First-principles data

formula; space group; system; theory; remark; result; measured
tetragonal Ca3STe2; I4/mmm, tetragonal; -; PBEsol; -; bulk modulus 44 GPa; -
tetragonal NaCuAl2Se4; I-4, tetragonal; -; LC-ωPBE; -; "elastic constant C33 67.71 GPa; elastic constant C44 25.78 GPa; Poisson's ratio (Hill average) 0.354; longitudinal speed of sound in a polycrystal 4.506 km/s; transverse speed of sound in a polycrystal 2.143 km/s; elastic Debye temperature 250.9 K"; -
monoclinic BaAu2Sb2; P2_1/m, monoclinic; -; r2SCAN; -; energy of formation -0.7 eV per atom; -
monoclinic Cu2Ga2SeS3; C2, monoclinic; -; HSE06; -; calculated band gap 2.0 eV; CuGaS1.5Se0.5 (alloy, I-42d): band gap = 2.29 eV (experimental value quoted from Samanta)
bcc K; -; -1% biaxial strain in the (001) plane; optPBE-vdW; -; volume 71 Å³ per atom; unstrained K (Im-3m): volume = 72.23 Å³/atom (78 K, diffraction)
YCuP2; I-4m2; -; LDA; -; energy of formation -0.9 eV per atom; -
triclinic GeB2ZrS3O3; P1, triclinic; -; MACE-MPA-0 (machine-learned potential); -; lowest optical phonon at the zone centre (negative if imaginary) 54.30 cm⁻¹; -
BaSrSeSO8; P3m1; +1% biaxial strain in the (10-10) plane, other dimensions held; HSE06; -; calculated band gap 6.1 eV; -
tetragonal ordered In0.2Al0.8Sb; I-4, tetragonal; -; r2SCAN; doubtful; mean electron mass 0.18 electron masses; -
trigonal Ba4B2O6BrCl; P3m1, trigonal; -; r²SCAN+D3(BJ)-ATM; without LO-TO splitting; top optical phonon 1218 cm⁻¹; -
cubic SnF4; I-43m, cubic; -; rVV10; -; lowest optical phonon at the zone centre (negative if imaginary) -45.55 cm⁻¹; -
cubic BAs; F-43m; +5.4% shear strain between [110] and [001]; r2SCAN; -; "energy relative to the unstrained cell 19.64 meV/atom; shear stress 8.492 GPa"; -
hexagonal ordered ScTe0.5Se0.5; P-6m2, hexagonal; -; LDA; -; volume 21 Å³ per atom; -
orthorhombic W3Ir5; Amm2, orthorhombic; -; optB86b-vdW; -; energy of formation -0.3 eV per atom; -
tetragonal Hf2MnFeRu4; I4/mmm, tetragonal; -; HSE06; -; net moment 1.0 μB per atom; -
trigonal Sn2P2Te5; P-3m1, trigonal; -; sX-LDA; doubtful: the gap is so narrow that the bands may be crossed or inverted; calculated smallest direct gap 0.139 eV; -
HgGa2PbBr4; C2/m; -; PET-OMat-S (machine-learned potential); -; energy of formation -0.7 eV per atom; -
hexagonal Sc2SbBi; P6_3/mmc, hexagonal; at 2 GPa; PET-OMat-S (machine-learned potential); -; lowest optical phonon at the zone centre (negative if imaginary) 55.64 cm⁻¹; -
rhombohedral PdNi2Sn4; R-3m, rhombohedral; -; HSE06; -; energy of formation -0.4 eV per atom; -
TiSTe; P-6m2; -; rVV10; -; volume 23 Å³ per atom; -
tetragonal PbSi7C8; P-4m2, tetragonal; -; TASK; -; hole mass (harmonic mean over directions) 0.827 m_e; -
IrNi7; Fm-3m; -; r2SCAN; -; "density of states within about 0.2 eV of the Fermi level 1.238 states/eV per atom; spin polarisation near the Fermi level -70.55 %; largest spin moment on one atom 0.920 μB"; -
Cs2SnTeO6; R3; -; r2SCAN; -; energy of formation -1.6 eV per atom; -
Ag7In; Fm-3m; -; HSE06; -; density of states within about 0.2 eV of the Fermi level 0.162 states/eV per atom; -
tetragonal MoCo3; I4/mmm, tetragonal; -; PET-OMat-S (machine-learned potential); -; volume 12 Å³ per atom; MoCo3 (P63/mmc): volume = 11.69 Å³/atom (diffraction)
ZrAuCl6; P-1; -2% biaxial strain in the (010) plane; r²SCAN+D3(BJ); -; "longest distance from Au to its first shell of neighbours 2.431 Å; strain normal to the (010) plane 1.822 %"; -
AlGaSe2; Cm; -; PET-OMat-S+D3(BJ) (machine-learned potential); -; lowest optical phonon at the zone centre (negative if imaginary) 50.91 cm⁻¹; -
tetragonal Sr2Cd2SiGe; P4mm, tetragonal; on the lattice of Sr2Mg2SiGe; HISS; -; density of states within about 0.2 eV of the Fermi level 0.115 states/eV per atom; -
monoclinic InSn3C3N; Pm, monoclinic; -; LAK; doubtful: it includes the strain energy of another functional's geometry; energy of formation 0.5 eV per atom; -
rhombohedral SrAu3; R-3m, rhombohedral; -; BEEF-vdW; -; volume 25 Å³ per atom; -
monoclinic CaAl2O4; P2_1/m, monoclinic; -; HSE06+BSE; -; refractive index at 589 nm with excitons 1.840; CaAl2O4 (P21/c): refractive index = 1.643 (at 589 nm, single value)
hexagonal Sc2GeO; P6_3/mmc, hexagonal; -; LDA (VWN); -; density of states within about 0.2 eV of the Fermi level 0.472 states/eV per atom; -